H-phase Ti2AlC: theory against experiment

Lattice thermal conductivity at 300 K: calculated: r²SCAN 30 W/(m K) | lab: 27 W/(m K) (thermal conductivity, ceramic); 46 W/(m K) (thermal conductivity, hexagonal MAX phase, ceramic, 298 K); 26 W/(m K) (thermal conductivity, 300 K, lattice part); 33 W/(m K) (thermal conductivity, 298 K)
Young's modulus: calculated: PBE0 293 GPa; r²SCAN 289 GPa; rVV10 267 GPa; BEEF-vdW 271 GPa; revPBE+D3 305 GPa; PBE 267 GPa; optB86b-vdW 275 GPa; LDA 292 GPa; optB88-vdW 265 GPa; PBEsol 282 GPa; MS2 293 GPa; BLYP 239 GPa; HSE06 304 GPa; SCAN 290 GPa | lab: 277 GPa (polycrystal, ultrasonic speeds of sound); 278 GPa (polycrystal, resonant ultrasound spectroscopy); 277.6 GPa (polycrystal, 298 K, resonant ultrasound spectroscopy); 270 GPa (ceramic)